{"formula": "NbVMo2B4", "sg": "Amm2", "case": "(010) surface, 4.7 Å film", "xc": "DFT-PBEsol", "E_vac − EF [eV]": 4.3}
{"formula": "VIr3", "sg": "Pm-3m", "xc": "DFT-r2SCAN", "unit-cell parameter a [Å]": 3.816, "ρ [g/cm^3]": 18.75, "avg. NN distance rNN [Å]": 2.698, "mean separation ⟨d⟩ between vanadium and its 12 closest neighbors [Å]": 2.698, "measured": "a = 3.81 Å (diffraction)"}
{"formula": "Ta5NbW6", "sg": "Immm", "case": "neutral Ta vacancy (site 1 of 3), 24-atom cell, from the pure elements", "xc": "DFT-PBEsol", "formation energy E_f [eV]": 5.1}
{"formula": "antifluorite K2IrBr6", "case": "(111) facet, 17.6 Å film", "xc": "DFT-r2SCAN", "surface energy σ [J m⁻²]": 0.1}
{"formula": "Li2CaHfF8", "sg": "I-4", "case": "Pb substituting for Li (site 2 of 2), 1 in 4", "xc": "DFT-HSE06", "calculated maximum gap around the Fermi energy [eV]": 5.172, "calculated energy gap between occupied and unoccupied states [eV]": 1.585, "total spin moment ms of the cell [μ_B]": 1, "largest local magnetic moment (spin contribution) [μ_B]": 0.205}
{"formula": "Ti2InGa", "sg": "P4/mmm", "case": "(110) facet, 6.1 Å film", "xc": "DFT-HSE06", "E_vac − EF [eV]": 4.2}
{"formula": "CsOsNO3", "sg": "Pnma", "case": "Cl substituting for O (3-fold site), 1 in 12", "xc": "r²SCAN+D3(BJ)-ATM", "calculated maximum gap around the Fermi energy [eV]": 1.967, "calculated energy gap between occupied and unoccupied states [eV]": 0.801}
{"formula": "HfSnO4", "sg": "P-421m", "xc": "RS-DDH", "calculated maximum gap around the Fermi energy [eV]": 5.043, "calculated energy gap between occupied and unoccupied states [eV]": 5.043}
{"formula": "Na2LaSbTe2S2", "sg": "P2/m", "xc": "r²SCAN+D3(BJ)-ATM", "ΔEf [eV per atom]": -1.3}
{"formula": "YRh7", "sg": "Fm-3m", "case": "Rh-site Ru (next to 12 Rh), 1 in 28", "xc": "DFT-r2SCAN", "energy of substitution [eV]": 0.1}
{"formula": "P", "case": "substitutional Te in a sheet, 1 in 48", "xc": "r²SCAN+D4", "energy of substitution [eV]": 1.5}
{"formula": "LaRhSn", "sg": "P-62m", "case": "(10-10) facet, 12.8 Å film", "xc": "r²SCAN+SOC", "remark": "doubtful: it includes the strain energy of another functional's geometry", "surface energy σ [J m⁻²]": 1.1}
{"formula": "Ag2RhAu", "sg": "Cmmm", "xc": "DFT (LDA)", "magnetic moment [μ_B/atom]": 0.1}
{"formula": "Co2Al5", "sg": "P6_3/mmc", "case": "Al-site Hg (next to 6 Al and 6 Co), 1 in 20", "xc": "DFT-r2SCAN", "energy of substitution [eV]": 2.5}
{"formula": "HfZr3GaSi", "sg": "C2", "xc": "PET-MAD-S 1.6 (machine-learned potential)", "bulk elastic modulus [GPa]": 100}
{"formula": "L12 TiRh3", "case": "Ti-site Pb, 1 in 8", "xc": "r²SCAN+SOC", "DOS within ~0.4 eV of EF [states/eV per atom]": 0.819}
{"formula": "Y4RuNi3", "sg": "P4/mmm", "case": "(110) facet, 7.1 Å film", "xc": "DFT-PBEsol", "surface energy σ [J m⁻²]": 1.4}
{"formula": "WMo3Se5Te3", "sg": "Pm", "case": "I substituting for Te (site 2 of 3), 1 in 6", "xc": "optB88-vdW", "remark": "doubtful: it includes the strain energy of another functional's geometry", "energy of substitution [eV]": 0.7}
{"formula": "WCr4Ga", "sg": "F-43m", "case": "Cr-site Cu, 1 in 16", "xc": "DFT-r2SCAN", "energy of substitution [eV]": 1.0}
{"formula": "LiLuC2O6", "sg": "R-3", "case": "Lu-site Pb, 1 in 4", "xc": "DFT-HSE06", "remark": "doubtful: it includes the strain energy of another functional's geometry", "energy of substitution [eV]": 8.1}
{"formula": "CdTe", "sg": "Pbca", "case": "(010) facet, 9.2 Å film", "xc": "HISS+SOC", "calculated minimum vertical band gap [eV]": 2.432, "measured": "bulk CdTe (zinc blende, F-43m): band gap = 1.5 eV"}
{"formula": "Ti5Al2CN2", "sg": "R-3m", "case": "neutral C-site vacancy, 40-atom cell, from the pure elements", "xc": "PET-OMat-S (machine-learned potential)", "formation energy E_f [eV]": 2.9}
{"formula": "Pd2Ge3", "sg": "Pnma", "xc": "DFT-r2SCAN", "mean atomic volume [Å³/atom]": 17}
{"formula": "Hf2Zr2Zn2In5", "sg": "Pm", "xc": "PET-OMat-S (machine-learned potential)", "mean atomic volume [Å³/atom]": 21}
{"formula": "TaVB3", "sg": "Cmcm", "xc": "optB88-vdW", "DOS within ~0.2 eV of EF [states/eV per atom]": 0.339}
{"formula": "AlTe", "sg": "C2/m", "case": "sheet, 2 layers", "xc": "DFT (LDA)", "calculated minimum vertical band gap [eV]": 1.764}
{"formula": "WGe2", "sg": "I4/mmm", "case": "Bi substituting for W, 1 in 9", "xc": "DFT-r2SCAN", "DOS within ~0.4 eV of EF [states/eV per atom]": 0.278}
{"formula": "SrLu2F8", "sg": "C2/m", "xc": "PET-MAD-S 1.6 (machine-learned potential)", "ΔEf [eV per atom]": -4.4}
{"formula": "Co2HfSi2", "sg": "I4/mmm", "case": "Re substituting for Si, 1 in 10", "xc": "DFT-PBEsol", "DOS within ~0.4 eV of EF [states/eV per atom]": 0.633}
{"formula": "MgV2O4", "sg": "I4_1/amd", "case": "Mg-site Nb, 1 in 4", "xc": "DFT-PBEsol", "remark": "not the ground state", "spin polarisation in the vicinity of the Fermi level [%]": 57.74, "total spin moment ms of the cell [μ_B]": 15.81, "largest local magnetic moment (spin contribution) [μ_B]": 1.587}
{"formula": "Hf3TaRu4", "sg": "P4/mmm", "xc": "r²SCAN+rVV10", "DOS within ~0.4 eV of EF [states/eV per atom]": 0.565}
{"formula": "MnNi3Zn2", "sg": "P-3m1", "xc": "DFT-PBEsol", "unit-cell parameter a [Å]": 4.020, "c-axis lattice parameter [Å]": 9.854}